half-Heusler lithium zinc phosphide
functional: GGA-PBE
frequency of the lowest Γ-point optical mode (negative values denote imaginary frequencies): 225.6 1/cm
one-third of the trace of the high-frequency dielectric tensor: 9.998
long-wavelength index of refraction (isotropic average): 3.162
linear birefringence (e-ray index minus o-ray index): 0.000

GeSc2Se2Te2 (Imm2), -1% biaxial strain in the (001) plane
functional: PET-MAD-S 1.6+D3(BJ) (machine-learned potential)
elastic strain energy: 2.406 meV atom⁻¹
mean biaxial stress (tension positive): -1.509 GPa

Ge₃C (#156), +4.5% shear strain between [1-100] and [0001]
functional: GGA-PBE
density of states N(E) averaged over approximately E_F ± 0.2 eV: 0.168 states/eV per atom

Li₃FeP₂O₈ (#11)
functional: r²SCAN
net spin moment: 0.00 μ_B/atom

trizinc diantimonide (#224), at 1.5 GPa
functional: WC
remark: doubtful
density of states N(E) averaged over approximately E_F ± 0.2 eV: 0.288 states/eV per atom

BiSb₃Se₂Te₄ (#160), +1% biaxial strain in the (0001) plane
functional: PET-MAD-S 1.6+D3(BJ) (machine-learned potential)
elastic strain energy: 1.283 meV atom⁻¹
mean biaxial stress (tension positive): 0.649 GPa

InScN₂ (#115)
functional: GGA-PBE
theoretical min. direct gap: 1.824 eV

rhodium monotelluride (#216)
functional: GGA-PBEsol
atomic volume: 24.8 Å³/atom
experiment: RhTe (P63/mmc): volume = 19.51 Å³/atom (diffraction)

eta-Cu2In (P63/mmc)
functional: GGA-PBEsol
formation enthalpy: 0.05 eV atom⁻¹
experiment: formation enthalpy = -24 kJ/mol (η)

InGa₂PAs₂ (#44)
functional: GGA-PBEsol
incompressibility: 69 GPa

dirubidium trisulfide (#36), on the lattice of Cs2S3
functional: GGA-PBEsol
harmonic mean of the directional hole effective masses: 3.730 m_0

Pb₆PAs₃ (#166)
functional: GGA-PBEsol
density: 7.732 g/cm³
mean nearest-neighbour distance: 2.928 Å
cell parameter a: 9.599 Å
c: 12.10 Å
average nearest-neighbor distance at the 4-coordinate Pb site: 2.969 Å

InAl₃PSbAs₂ (#38)
functional: PET-OMat-S (machine-learned potential)
remark: without LO-TO splitting
highest Γ-point phonon frequency: 359 1/cm

YInSc₂Al₂N₆ (#5), -0.8% uniaxial strain along [010]
functional: PET-OMAD-S (machine-learned potential)
atomic volume: 11.0 Å³/atom

lead zirconate titanate 50/50 (#99)
functional: r²SCAN
atomic volume: 13.8 Å³/atom

LiTlGe (#186)
functional: r²SCAN
theoretical band gap E_g: 0.00 eV